formula	space group	system	theory	average volume per atom [Å³/atom]	observed
KInZr₂Te₄	R3̄m	-	r2SCAN meta-GGA	30.8	-
V₄AuC₃	P6₃/mmc	-	r2SCAN meta-GGA	10.6	-
Pb2CdS3	P21/m	-	r²SCAN+rVV10	24.1	-
MgBe3O4	I-42m	-	r2SCAN meta-GGA	7.9	-
BiCuF₈	P1̄	without spin polarization	HSE06+D3	14.1	-
Ta₂Co₃Si₂	R3m	-	r2SCAN meta-GGA	13.4	-
La₃₂RuBi₁₅Sb₁₅Te	Pm3̄m	-	r²SCAN+rVV10	35.2	-
TiMoAl₂Si₂	P4/mmm	-	r2SCAN meta-GGA	14.7	-
Rb2InGaF6	Fm-3m	-	r2SCAN meta-GGA	17.9	-
GeSe	Cmcm	-	r²SCAN+rVV10	22.7	GeSe (Pnma): volume 22.91 Å³/atom (diffraction)
MgS	Cm	-	r2SCAN meta-GGA	18.2	MgS (Fm-3m): volume 17.61 Å³/atom (diffraction)
Ti₉C₈	R3̄	-	r2SCAN meta-GGA	10.8	-